First-principles data

With PBE, we obtain for Pb5SnSe6 [P2/m] a volume of 29.7 Å³/atom. With PBE+D3(BJ), we obtain for trigonal selenium a lattice constant a of 4.042 Å, a lattice constant c of 5.132 Å, a density of 5.419 g/cm³, a mean distance to the nearest neighbour of 2.445 Å and a shortest distance from Se to another atom of 2.445 Å. In experiments on it, a = 4.35, c = 4.96 Å (A8) and the density is 4.81 g/cm³ (gray (metallic), hexagonal, 293 K). With LDA, we obtain for Sc2Ge2Te5 [P-3m1] a hole mass (harmonic mean over directions) of 0.529 m_e, a shear modulus (Hill average) of 24.97 GPa, a Young's modulus (Hill average) of 62.18 GPa, an elastic constant C11 of 88.87 GPa and an elastic constant C12 of 22.08 GPa. Calculations on silicon carbide [P3m1] (+3% [0001] uniaxial strain, lateral dimensions fixed) with RPBE yield an electron effective mass of 0.36 m_e. Measurements on unstrained SiC (α, wurtzite, P63mc) find an electron mass of 0.6 m_e. With PET-OMat-S (machine-learned potential), we obtain for MgHg3Ge2Se8 [C2] (+1.6% biaxial strain in the (001) plane, other dimensions held) an energy relative to the unstrained cell of 2.886 meV/atom and a mean in-plane stress, positive in tension of 0.978 GPa. Calculations on CsRbPb$_{2}$Sn$_{2}$O$_{7}$ [P3] ([1$\bar{1}$00] axis strained uniaxially by +1%) with PBE+D3 (remark: doubtful: the cells may differ in a second way, such as a distortion that only some of them made, so their differences needn't come from the stated change) yield a calculated smallest direct gap of 2.848 eV. With rigid-ion Morse (force field), we obtain for magnesium orthogermanate [P$\bar{3}$m1] (remark: without LO-TO splitting) a highest zone-center phonon of 883 cm-1. When Mg2GeO4 (Fd-3m) is measured, the highest zone-centre phonon is 777 cm⁻¹ (powder, Raman). With PBE, we obtain for Li$_{2}$AsPS$_{6}$ [Cm] (+1% isotropic strain within the (100) plane) an electron effective mass of 2.26 m_e. With PBEsol, we obtain for wurtzite gallium phosphide [P6$_{3}$mc] ([0001] axis strained uniaxially by -2.4%) a calculated band gap of 1.05 eV. In the lab, GaP (P63mc) shows a band gap of 2.19 eV (nanostructure, film, 10 K, photoluminescence excitation). With HSE06@PBE, we obtain for Hf$_{3}$ZrS$_{3}$Se$_{5}$ [P3m1] (+2.4% isotropic strain within the (0001) plane) a calculated smallest direct gap of 2.163 eV. With PBE, we obtain for lanthanum lutetium oxide [P$\bar{3}$m1] (external pressure of 1.5 GPa) a change in volume of -1.150 %. With RPBE, we obtain for Na$_{4}$Ag$_{4}$Se$_{2}$TeS [I4mm] a calculated smallest direct gap of 0.508 eV. With PET-OMAD-S (machine-learned potential), we obtain for Sc4Te2Se [R-3m] (-3% biaxial strain in the (0001) plane) an energy relative to the unstrained cell of 13.42 meV/atom and a mean in-plane stress, positive in tension of -3.103 GPa. Calculations on TaReS$_{2}$Se$_{2}$ [P3m1] with PBE+D3(BJ) yield a lattice constant a of 3.324 Å, a lattice constant c of 11.96 Å, a density of 8.550 g/cm³ and a mean distance to the nearest neighbour of 2.467 Å. Calculations on spinel MnFe2O4 [Fd-3m] with r²SCAN yield a largest spin moment on one atom of 4.290 μB. Experimentally, it has an ordered moment of 4.6 μB (spinel, for Mn, 4.2 K, tetrahedral A site, neutron diffraction). Calculations on Zr2Mo2C3Si [P63mc] (+0.75% uniaxial strain along [1-100]) with r²SCAN yield a lattice constant a of 3.222 Å, a lattice constant c of 23.09 Å, a density of 7.046 g/cm³, a mean distance to the nearest neighbour of 2.262 Å, a shortest distance from Mo to its first shell of neighbours of 2.163 Å and a longest distance from Mo to its first shell of neighbours of 2.243 Å.